Task: estimate the GFN1-xTB (tight binding) result for BeGa2O4 (space group P21/m) (+2.4% biaxial strain in the (001) plane).
Answer: volume 12 Å³/atom

Experiment gives TiS2 (C2/m) a volume of 39.12 Å³/atom (diffraction).
Q: What does DFT (PBEsol) give for tetragonal TiS2 (space group P42/nmc, no. 137)?
A: The volume is 18 Å³/atom.

Q: What does DFT (PBEsol) give for FeSi-type RuSi?
A: The volume is 13 Å³/atom.

In the lab, ZrO2 (Fm-3m) at ambient pressure shows a volume of 10.99 Å³/atom (diffraction).
Q: What does DFT (PBEsol) give for cubic ZrO2 (space group Fm-3m, no. 225) (at 6 GPa)?
A: The volume is 11 Å³/atom.

When In (I4/mmm) is measured, the volume is 26.02 Å³/atom (diffraction).
Task: estimate the DFT (LDA) result for In (space group Pm-3m).
Answer: volume 26 Å³/atom

Q: What does DFT (PBEsol) give for tetragonal ordered Mg0.2Cd0.8Se (space group I-4m2, no. 119)?
A: The volume is 28 Å³/atom.

Q: What does rev-vdW-DF2 give for trigonal ScGe2SbTe5 (space group P3m1, no. 156) (+1.6% uniaxial strain along [1-100])?
A: The volume is 29 Å³/atom.

Task: estimate the PET-OMAD-S (machine-learned potential) result for monoclinic ordered IrNiSi0.5Ge1.5 (space group Pm, no. 6) (+2% biaxial strain in the (001) plane).
Answer: volume 14 Å³/atom

Experiment gives unstrained SiO2 (P6222) a volume of 13.23 Å³/atom (diffraction).
Task: estimate the DFT (PBE) result for hexagonal SiO2 (space group P6222, no. 180) (-0.75% biaxial strain in the (10-10) plane).
Answer: volume 14 Å³/atom

Task: estimate the DFT (PBEsol) result for orthorhombic MoAl2B2 (space group Imm2, no. 44).
Answer: volume 12 Å³/atom

Task: estimate the DFT (PBE) result for trigonal Cs4RhPtF12 (space group P-3m1, no. 164).
Answer: volume 20 Å³/atom

In the lab, unstrained BaMnO3 (P63/mmc) shows a volume of 13.54 Å³/atom (diffraction).
Q: What does DFT (PBEsol) give for 2H-BaMnO3 (space group P63/mmc, no. 194) (+0.75% biaxial strain in the (0001) plane)?
A: The volume is 14 Å³/atom.

Task: estimate the PW91 result for orthorhombic W2MoO9 (space group Cmmm, no. 65).
Answer: volume 15 Å³/atom

Q: What does DFT (PBEsol) give for rhombohedral Li2NbBiO6 (space group R3, no. 146)?
A: The volume is 12 Å³/atom.

Experiment gives In2O3 (R-3c) a volume of 12.61 Å³/atom (diffraction).
Task: estimate the DFT (LDA) result for corundum-type In2O3 (space group R-3c, no. 167).
Answer: volume 13 Å³/atom

Task: estimate the DFT (PBE) result for rhombohedral Nb8C5 (space group R-3m, no. 166).
Answer: volume 13 Å³/atom

Task: estimate the DFT (PBE) result for tetragonal Cs2AgAsCl6 (space group P4/mmm, no. 123) (at 6 GPa).
Answer: volume 25 Å³/atom

Task: estimate the MACE-MPA-0 (machine-learned potential) result for monoclinic CoPtNi6Si4 (space group Pm, no. 6) (+0.8% uniaxial strain along [010]).
Answer: volume 11 Å³/atom

Task: estimate the PBE+U result for trigonal MgCuVF6 (space group P-31c, no. 163).
Answer: volume 12 Å³/atom

Task: estimate the DFT (PBE) result for orthorhombic Cd2ZnTe3 (space group Imm2, no. 44).
Answer: volume 34 Å³/atom

Q: What does MEAM (force field) give for rhombohedral Mn3Fe8Co (space group R32, no. 155) (-2.25% uniaxial strain along [1-100])?
A: The volume is 12 Å³/atom.

Q: What does PET-OMat-S (machine-learned potential) give for orthorhombic Pt2Ge (space group Pnma, no. 62)?
A: The volume is 16 Å³/atom.

Q: What does DFT (PBE) give for cubic Hf3InN4 (space group Pm-3m, no. 221)?
A: The volume is 12 Å³/atom.

Task: estimate the DFT (PBE) result for cubic W6Co4Ni2C (space group Fd-3m, no. 227).
Answer: volume 12 Å³/atom